First-principles data

crystal	space group	functional	remark	volume per atom [Å3/atom]	expt.
hexagonal Au₅Lu₃	P-62m, No. 189	PET-OMAD-S (machine-learned potential)	-	20.6	-
orthorhombic Nb₃Sc₆Li₂NaN₁₂	Fmm2, No. 42	MACE-MPA-0 (machine-learned potential)	-	11.3	-
monoclinic ordered Cd₀.₈Zn₀.₂Se₀.₆S₀.₄	C2, No. 5	DFT-r2SCAN	-	26.1	-
NaCl-type cesium fluoride	-	DFT (LDA)	-	24.6	volume 27.11 Å³/atom (diffraction)
orthorhombic Pb₃SnNb₂	Fdd2, No. 43	DFT-r2SCAN	-	23.9	-
angelellite (Fe₄As₂O₁₁)	-	DFT-PBEsol	not the ground state	11.0	volume 11.08 Å³/atom (diffraction)
Lu2O3	R-3c	DFT-r2SCAN	-	13.6	Lu2O3 (I213): volume 14.02 Å³/atom (diffraction)
Pt2Se3Te	P21/m	r²SCAN+D3(BJ)	-	22.0	-
Hf2NbB6	P6/mmm	DFT-PBEsol	-	9.5	-
monoclinic NaHCl₂	C2/m, No. 12	PET-OMAD-S (machine-learned potential)	-	23.1	-
tetragonal ZnCaSr₄	P4/mmm, No. 123	PET-OMat-S (machine-learned potential)	-	44.0	-
InLiSi₂O₆ clinopyroxene	-	DFT-PBEsol	-	11.3	volume 11.19 Å³/atom (diffraction)
Y3Sb2Se	P-3m1	PET-OMAD-S (machine-learned potential)	-	26.6	-
orthorhombic CuAgCs₂O₄	Amm2, No. 38	DFT-r2SCAN	-	23.2	-
orthorhombic FeTi₂Ta	Ama2, No. 40	DFT-HSE06	-	15.2	-
SrCaMg6	P4/mmm	PET-OMat-S (machine-learned potential)	-	27.0	-
CdSbO3	R3	SevenNet-l3i5 (machine-learned potential)	-	14.1	-
tetragonal In₃AuPd₄	P4/mmm, No. 123	DFT-r2SCAN	-	17.2	-
orthorhombic ordered K₀.₅Na₀.₅Ta₀.₅Nb₀.₅O₃	Pmmm, No. 47	DFT-r2SCAN	-	12.5	-
tetragonal Ag₅Au	P4/mmm, No. 123	AM05	-	16.9	-
BaPdGe3	I4mm	r²SCAN+SOC	-	21.8	-
hexagonal Cu₂NiCo	P-6m2, No. 187	EAM (force field)	-	11.5	-
monoclinic InAgSeTe	Cc, No. 9	PET-MAD-S 1.6 (machine-learned potential)	-	30.9	-
cubic Al₄P₃N	Pm-3m, No. 221	PET-OMAD-S (machine-learned potential)	-	14.3	-
orthorhombic Ni₅Pd₃	Cmmm, No. 65	MACE-MPA-0 (machine-learned potential)	-	12.7	-
SnCdSe2	P4/mmm	MACE-MPA-0 (machine-learned potential)	-	25.6	-
tetragonal Cu₂Pt₃W	P4/mmm, No. 123	optPBE-vdW	-	14.7	-
triclinic InZn₃Mg₆Ca₄	P1, No. 1	DFT-HSE06	-	25.7	-
orthorhombic Pt₅Rh₃Ag	Fmm2, No. 42	DFT-PBEsol	-	14.7	-
Cr2Co2Ni3Pt	Fmmm	DFT-PBEsol	doubtful	11.3	-
rhombohedral ScYCSe	R3m, No. 160	PET-OMat-S (machine-learned potential)	-	18.4	-
monoclinic ordered Cd₀.₂₅Hg₀.₂₅Zn₀.₅S₀.₇₅Se₀.₂₅	Cm, No. 8	SOGGA11	-	25.1	-